First-principles data

When the monoclinic Lu11Y12PdO24(O2)12(010) surface (Cm) is calculated with r²SCAN (remark: perhaps lowered by a distortion), the surface energy γ is 1.46 J m-2. We ran r2SCAN+U on Sr7Cu8RhO16 (I4/mmm) and found that its theoretical density is 5.96 g cm⁻³ and its energy above the convex hull of competing phases is 96 meV atom⁻¹. We ran band alignment in G0W0 (on r2SCAN's bands) on the tetragonal strontium tin oxide(001) surface (I4/mcm) (remark: from the mean of two faces 1.5 eV apart; about 1.7 eV more on a face of like energy; the crystal distorts in a learned potential) and found that its E_vac − E_VBM (G0W0, lowest-energy surface) is 6.59 eV and its EA (G0W0) is 2.41 eV. Measurements on SrSnO3 (Pnma) find an ionisation energy of 7.923 eV (film, 11 nm, in situ UPS). When orthorhombic La3Ni (Pnma) is calculated with r2SCAN+rVV10, the formation energy is -0.16 eV per atom. As measured, it has a formation enthalpy of -52.1 kJ/mol, or -0.135 eV/atom. We ran r2SCAN+rVV10 on trigonal NiSnCl6 (nickel(II) hexachlorostannate(IV)) (P-31c) and found that its net magnetization is 0.00 Bohr magnetons per atom. We ran r²SCAN on monoclinic Co2PdNb4S12 (C2/m) and found that its theoretical density is 4.33 g cm⁻³, its energy above the convex hull of competing phases is -1 meV atom⁻¹, its cohesive energy per atom is 4.90 eV per atom and its electronic DOS g(EF) is 0.06 per eV per atom. When the hexagonal YMgAu(11-21) surface (P-62m) is calculated with r²SCAN (remark: on the MgAu side of (11−21), next to Y), the r2SCAN E_act for CH4_ads dissociation is 1.06 eV, the dissociative adsorption barrier of gas-phase CH4 (r2SCAN) is 0.899 eV and the r2SCAN transition-state energy for CH4 dissociation is 0.90 eV. We ran HSE on orthorhombic La3AsN2 (Pmmn) and found that its calculated lowest direct bandgap is 0.84 eV and its calculated SOC-corrected band gap is 0.83 eV.